Compound  Symmetry  Theory  Remark  Result  measured
AuLa₃SiSe₇  P6₃, no. 173  r²SCAN+rVV10 and r²SCAN  signs depend on the cell's orientation  piezoelectric charge coefficient d14 -2.2 pC/N; piezoelectric charge coefficient d15 -7.7 pC/N; piezoelectric charge coefficient d31 -5.0 pC/N; piezoelectric charge coefficient d33 7.5 pC/N  -
AlAg₂AsS₄  P1, no. 1  r2SCAN meta-GGA  signs depend on the cell's orientation  piezoelectric charge coefficient d31 -10.8 pC/N; piezoelectric charge coefficient d32 5.0 pC/N; piezoelectric charge coefficient d33 -4.8 pC/N; piezoelectric charge coefficient d34 8.9 pC/N; piezoelectric charge coefficient d35 14.8 pC/N; piezoelectric charge coefficient d36 -0.8 pC/N  -
GaScBa₂Te₅  Cmc2₁, no. 36  r²SCAN+rVV10 and r²SCAN  signs depend on the cell's orientation  piezoelectric charge coefficient d15 2.5 pC/N; piezoelectric charge coefficient d24 -3.5 pC/N; piezoelectric charge coefficient d31 1.6 pC/N; piezoelectric charge coefficient d32 12.8 pC/N; piezoelectric charge coefficient d33 -10.2 pC/N  -
In₂Li₂SiS₆  Cc, no. 9  r2SCAN meta-GGA  signs depend on the cell's orientation  piezoelectric charge coefficient d11 4.6 pC/N; piezoelectric charge coefficient d12 -2.7 pC/N; piezoelectric charge coefficient d13 -1.3 pC/N; piezoelectric charge coefficient d15 4.8 pC/N; piezoelectric charge coefficient d24 8.5 pC/N; piezoelectric charge coefficient d26 -7.4 pC/N  -
Zn₃TeS₂  Cc, no. 9  r2SCAN meta-GGA  signs depend on the cell's orientation  piezoelectric charge coefficient d11 0.0 pC/N; piezoelectric charge coefficient d12 -0.1 pC/N; piezoelectric charge coefficient d13 -0.1 pC/N; piezoelectric charge coefficient d15 0.1 pC/N; piezoelectric charge coefficient d24 0.4 pC/N; piezoelectric charge coefficient d26 -0.3 pC/N  -
wurtzite GaN  -  r2SCAN meta-GGA  signs depend on the cell's orientation  piezoelectric charge coefficient d15 -3.0 pC/N; piezoelectric charge coefficient d31 -1.3 pC/N; piezoelectric charge coefficient d33 2.5 pC/N  piezoelectric coefficient d15 = 3.1 pC/N, piezoelectric coefficient d31 = -1.9 pC/N (298 K), piezoelectric coefficient d33 = 3.1 pC/N
Sr4Al6O12Se  I-43m  r2SCAN meta-GGA  signs depend on the cell's orientation  piezoelectric charge coefficient d14 12.1 pC/N  -
VLiP₂O₇  P2₁, no. 4  r²SCAN+U and HSE06  signs depend on the cell's orientation  piezoelectric charge coefficient d14 0.7 pC/N; piezoelectric charge coefficient d16 1.4 pC/N; piezoelectric charge coefficient d21 1.1 pC/N; piezoelectric charge coefficient d22 0.9 pC/N; piezoelectric charge coefficient d23 2.1 pC/N; piezoelectric charge coefficient d25 2.8 pC/N  -
C2H2O4Pb  P212121  r²SCAN+rVV10 and r²SCAN  signs depend on the cell's orientation  piezoelectric charge coefficient d14 -6.6 pC/N; piezoelectric charge coefficient d25 5.9 pC/N; piezoelectric charge coefficient d36 -18.4 pC/N  -
ZnCdSeS  P3m1, no. 156  r2SCAN meta-GGA  signs depend on the cell's orientation  piezoelectric charge coefficient d15 -7.2 pC/N; piezoelectric charge coefficient d22 7.1 pC/N; piezoelectric charge coefficient d31 -1.5 pC/N; piezoelectric charge coefficient d33 2.3 pC/N  -
Al₅CuTe₈  C2, no. 5  r²SCAN+rVV10 and r²SCAN  signs depend on the cell's orientation  piezoelectric charge coefficient d34 1.2 pC/N; piezoelectric charge coefficient d36 0.5 pC/N  -
In4Se3S  P63mc  r²SCAN+rVV10 and r²SCAN  signs depend on the cell's orientation  piezoelectric charge coefficient d15 -0.6 pC/N; piezoelectric charge coefficient d31 0.1 pC/N; piezoelectric charge coefficient d33 -0.4 pC/N  -
Zn₂HgSe₃  Cc, no. 9  r²SCAN+rVV10 and r²SCAN  signs depend on the cell's orientation  piezoelectric charge coefficient d31 -1.9 pC/N; piezoelectric charge coefficient d32 -1.0 pC/N; piezoelectric charge coefficient d33 3.5 pC/N; piezoelectric charge coefficient d35 0.9 pC/N  -
S4I2O15  P1  r²SCAN+rVV10 and r²SCAN  signs depend on the cell's orientation  piezoelectric charge coefficient d31 -1.6 pC/N; piezoelectric charge coefficient d32 2.8 pC/N; piezoelectric charge coefficient d33 -1.0 pC/N; piezoelectric charge coefficient d34 -5.0 pC/N; piezoelectric charge coefficient d35 1.4 pC/N; piezoelectric charge coefficient d36 -7.8 pC/N  -
AlGaCu₂Se₂S₂  C2, no. 5  r2SCAN meta-GGA  signs depend on the cell's orientation  piezoelectric charge coefficient d14 0.6 pC/N; piezoelectric charge coefficient d16 1.0 pC/N; piezoelectric charge coefficient d21 0.8 pC/N; piezoelectric charge coefficient d22 -0.3 pC/N; piezoelectric charge coefficient d23 -0.5 pC/N; piezoelectric charge coefficient d25 0.9 pC/N  -
Sr4LaMn5O13  Pm  r²SCAN+U and HSE06  signs depend on the cell's orientation  piezoelectric charge coefficient d31 -0.4 pC/N; piezoelectric charge coefficient d32 -0.3 pC/N; piezoelectric charge coefficient d33 1.2 pC/N; piezoelectric charge coefficient d35 0.2 pC/N  -
SeS  P2₁2₁2₁, no. 19  r²SCAN+rVV10 and r²SCAN  signs depend on the cell's orientation  piezoelectric charge coefficient d14 0.2 pC/N; piezoelectric charge coefficient d25 -2.3 pC/N; piezoelectric charge coefficient d36 -4.4 pC/N  -
SnBeAsP  Cc, no. 9  r2SCAN meta-GGA  signs depend on the cell's orientation  piezoelectric charge coefficient d31 -0.4 pC/N; piezoelectric charge coefficient d32 0.4 pC/N; piezoelectric charge coefficient d33 0.1 pC/N; piezoelectric charge coefficient d35 -0.2 pC/N  -
ScTi2O5  Cc  r²SCAN+U and HSE06  signs depend on the cell's orientation  piezoelectric charge coefficient d31 -1.3 pC/N; piezoelectric charge coefficient d32 0.6 pC/N; piezoelectric charge coefficient d33 0.6 pC/N; piezoelectric charge coefficient d35 -1.0 pC/N  -
RuZnSbO₆  P4₂nm, no. 102  r²SCAN and HSE06  signs depend on the cell's orientation  piezoelectric charge coefficient d15 -0.4 pC/N; piezoelectric charge coefficient d31 0.3 pC/N; piezoelectric charge coefficient d33 -0.9 pC/N  -
Al₂CaO₄  P2₁, no. 4  r2SCAN meta-GGA  signs depend on the cell's orientation  piezoelectric charge coefficient d34 0.8 pC/N; piezoelectric charge coefficient d36 -2.6 pC/N  -
SnRhMnO₆  P4₂nm, no. 102  PBEsol+U  signs depend on the cell's orientation  piezoelectric charge coefficient d15 0.5 pC/N; piezoelectric charge coefficient d31 0.2 pC/N; piezoelectric charge coefficient d33 -0.2 pC/N  -
TaNiBiO₆  P4₂nm, no. 102  r²SCAN+U and HSE06  signs depend on the cell's orientation  piezoelectric charge coefficient d15 -10.3 pC/N; piezoelectric charge coefficient d31 -2.3 pC/N; piezoelectric charge coefficient d33 1.6 pC/N  -
SrBaSi₄O₄N₄  P1, no. 1  r2SCAN meta-GGA  signs depend on the cell's orientation  piezoelectric charge coefficient d21 -1.0 pC/N; piezoelectric charge coefficient d22 1.9 pC/N; piezoelectric charge coefficient d23 0.8 pC/N; piezoelectric charge coefficient d24 1.7 pC/N; piezoelectric charge coefficient d25 1.1 pC/N; piezoelectric charge coefficient d26 -6.2 pC/N  -
SrTeSe₂  Pmn2₁, no. 31  r²SCAN+rVV10 and r²SCAN  signs depend on the cell's orientation  piezoelectric charge coefficient d15 -21.7 pC/N; piezoelectric charge coefficient d24 11.7 pC/N; piezoelectric charge coefficient d31 -34.0 pC/N; piezoelectric charge coefficient d32 0.6 pC/N; piezoelectric charge coefficient d33 12.0 pC/N  -
Y3NbO7  C2221  r2SCAN meta-GGA  signs depend on the cell's orientation  piezoelectric charge coefficient d14 -1.0 pC/N; piezoelectric charge coefficient d25 0.7 pC/N; piezoelectric charge coefficient d36 -9.1 pC/N  -
Ge2Ta2O8(SO4)  Cc  r2SCAN meta-GGA  signs depend on the cell's orientation  piezoelectric charge coefficient d11 4.2 pC/N; piezoelectric charge coefficient d12 0.0 pC/N; piezoelectric charge coefficient d13 -5.1 pC/N; piezoelectric charge coefficient d15 -1.7 pC/N; piezoelectric charge coefficient d24 8.8 pC/N; piezoelectric charge coefficient d26 5.2 pC/N  -
V₃MgO₆  P1, no. 1  r²SCAN+U and HSE06  signs depend on the cell's orientation  piezoelectric charge coefficient d21 -0.8 pC/N; piezoelectric charge coefficient d22 -6.2 pC/N; piezoelectric charge coefficient d23 0.6 pC/N; piezoelectric charge coefficient d24 9.7 pC/N; piezoelectric charge coefficient d25 5.8 pC/N; piezoelectric charge coefficient d26 -12.2 pC/N  -
FeP3O9  Cc  r²SCAN+U and HSE06  signs depend on the cell's orientation  piezoelectric charge coefficient d11 -0.2 pC/N; piezoelectric charge coefficient d12 -0.3 pC/N; piezoelectric charge coefficient d13 0.0 pC/N; piezoelectric charge coefficient d15 -0.3 pC/N; piezoelectric charge coefficient d24 0.4 pC/N; piezoelectric charge coefficient d26 0.0 pC/N  -
Mn₂CoSr₄O₉  P1, no. 1  r²SCAN+U and HSE06  signs depend on the cell's orientation  piezoelectric charge coefficient d21 -0.1 pC/N; piezoelectric charge coefficient d22 2.1 pC/N; piezoelectric charge coefficient d23 -2.0 pC/N; piezoelectric charge coefficient d24 -2.3 pC/N; piezoelectric charge coefficient d25 -4.7 pC/N; piezoelectric charge coefficient d26 1.9 pC/N  -
Sn₂Mg₂As₃P  C2, no. 5  r²SCAN+rVV10 and r²SCAN  signs depend on the cell's orientation  piezoelectric charge coefficient d14 -1.3 pC/N; piezoelectric charge coefficient d16 2.5 pC/N; piezoelectric charge coefficient d21 0.9 pC/N; piezoelectric charge coefficient d22 0.5 pC/N; piezoelectric charge coefficient d23 -1.7 pC/N; piezoelectric charge coefficient d25 -1.0 pC/N  -
Ag₂BaGeS₄  I222, no. 23  r2SCAN meta-GGA  signs depend on the cell's orientation  piezoelectric charge coefficient d14 4.1 pC/N; piezoelectric charge coefficient d25 -8.4 pC/N; piezoelectric charge coefficient d36 2.3 pC/N  -